Computed values

formula & space group & functional & theoretical E$_{g}$ [eV] & expt. \\
\hline
HfPtGe & P63mc & r2SCANh & 0.9 & - \\
BaCa$_{2}$H$_{6}$ & P$\bar{6}$2m & r2SCAN & 3.4 & - \\
TiTa$_{6}$V$_{12}$WS$_{38}$ & P1 & HSE06 & 0.6 & - \\
Bi$_{3}$GaAl$_{2}$Mo$_{2}$Se$_{13}$ & P312 & HSE06+D3 & 0.9 & - \\
palmierite-type Sr$_{3}$V$_{2}$O$_{8}$ & - & HSE06 & 5.3 & optical gap = 3.75 eV (powder, diffuse reflectance edge) \\
defect chalcopyrite ZnIn$_{2}$Te$_{4}$ & - & HSE06 & 1.7 & band gap = 1.4 eV (roughly, a direct gap, at an unstated temperature, by optical absorption) \\
SF$_{6}$ & P$\bar{3}$m1 & HSE06 & 9.2 & - \\
TeO$_{3}$ & Im$\bar{3}$ & HSE06 & 2.9 & TeO3 (VF3-type rhombohedral (phase I, beta-TeO3), R-3c): band gap = 3.25 eV (powder) \\
(As$_{2}$H$_{4}$)(H$_{2}$S)$_{6}$(As$_{4}$S$_{4}$)$_{4}$ & P1 & HSE06 & 2.6 & - \\
Th$_{3}$HfO$_{8}$ & Pm$\bar{3}$m & HSE06 & 4.7 & - \\
Y$_{3}$CuSiS$_{7}$ & P6$_{3}$ & HSE06 & 2.8 & - \\
GdAgCd$_{10}$O$_{8}$S$_{4}$ & P1 & HSE06 & 1.4 & - \\
Nb$_{7}$O$_{8}$ & Cmmm & r2SCAN & 0.0 & - \\
Hf$_{2}$N$_{2}$Te & P$\bar{3}$m1 & HSE06 & 0.0 & - \\
MgSnS2 & P21/m & HSE06+D3 & 1.4 & - \\
Ba24AuIn16P31 & P1 & HSEsol & 1.1 & - \\
RbBiTe$_{2}$ & R$\bar{3}$m & HSE06 with spin-orbit coupling & 0.8 & - \\
VSbO$_{5}$ & P$\bar{1}$ & r2SCAN & 2.5 & - \\
Sr$_{2}$HfO$_{4}$ & P4$_{2}$/ncm & DD-r2SCANH with spin-orbit coupling & 6.7 & - \\
BaCu$_{2}$SiTe$_{2}$Se$_{2}$ & P3$_{1}$21 & r2SCAN+rVV10 & 1.4 & - \\
Ca$_{2}$Si$_{5}$N$_{8}$ & Pmn2$_{1}$ & HSE06 & 4.2 & Ca2Si5N8 (monoclinic, Cc): optical gap = 4.44 eV \\
ordered SiSe$_{0.4}$S$_{1.6}$ & Ibam & r2SCAN+rVV10 & 2.5 & - \\
PbMg$_{15}$Te$_{16}$ & I$\bar{4}$3m & G0W0 with spin-orbit coupling & 2.8 & - \\
LaYSeS & R3m & PBEsol & 0.0 & - \\
GaO & Imm2 & HSE06 & 2.8 & - \\
Ag$_{2}$AlBSe$_{4}$ & I$\bar{4}$ & HSE06 & 2.4 & - \\
Na4CuCl5 & C2/m & HSE06 & 4.7 & - \\
ordered SrZr$_{0.5}$Ti$_{0.5}$S$_{3}$ & P2$_{1}$/c & r2SCAN+rVV10 & 0.9 & - \\
GdFeSb$_{17}$As$_{5}$S$_{36}$ & P1 & HSE06 & 1.9 & - \\
Cs$_{7}$Zn$_{12}$InSe$_{16}$ & Cm & HSE06 & 3.2 & - \\
FeB$_{3}$ & P$\bar{6}$m2 & r2SCAN & 0.0 & - \\
Ag$_{2}$GeO$_{3}$ & P2$_{1}$2$_{1}$2$_{1}$ & r2SCAN & 0.4 & Ag2GeO3 (phase not stated): band gap = 1.8 eV \\